compound  symmetry  case  theory  remark  result  experiment
Fe-Mn-Ga compound Fe2MnGa  Fm-3m  -  r2SCAN+D3  -  formation energy from the elements -0.07 eV per atom  -
CsPbI2Br  Pnma  -  B3LYP  -  calculated energy gap 3.00 eV  -
xenotime thulium phosphate  -  -  HSEsol  4f levels left out  calculated min. direct gap 8.20 eV  -
gadolinium aluminate perovskite  -  on the r2SCAN structure  HSE06  on the structure from r²SCAN, of the electrons alone, at long wavelengths  index of refraction (n) 1.98; optical birefringence 0.0278  -
potassium chromate  Pnma  -  B3LYP  -  calculated min. direct gap 4.85 eV  -
1T-chromium ditelluride  P-3m1  -  LAK  -  cell parameter a 4.010 Å; c-axis lattice parameter 6.278 Å  a = 3.79, c = 6.1 Å (1T, quoted from earlier experiment)
orthorhombic chrome carbide  -  -  rev-vdW-DF2  -  total magnetic moment per atom 0.00 μB per atom  -
ytterbium hexaboride  Pm-3m  on the r2SCAN structure  HSE06  -  calculated energy gap 0.08 eV  band gap 0.32 eV (cubic hexaboride (CsCl-type arrangement), single crystal, 30 K, ARPES with K-dosing and non-parabolic dispersion fits)
α-samarium  R-3m  -  PBEsol  -  cell parameter a 3.581 Å; c-axis lattice parameter 25.798 Å  a = 3.629, c = 26.207 Å (αSm type (rhombohedral), 297 K)
V2CAs  P63/mmc  -  HSE06+D3  -  local spin moment on V 0.00 μ_B  -
rock-salt SrS  Fm-3m  -  r2SCAN  -  E_coh 4.83 eV per atom  cohesive energy 910 kJ/mol (heats of formation)
D024 TiPd3  P63/mmc  -  SCAN  -  cell parameter a 5.485 Å; c-axis lattice parameter 8.950 Å  a = 5.49 Å (hP16)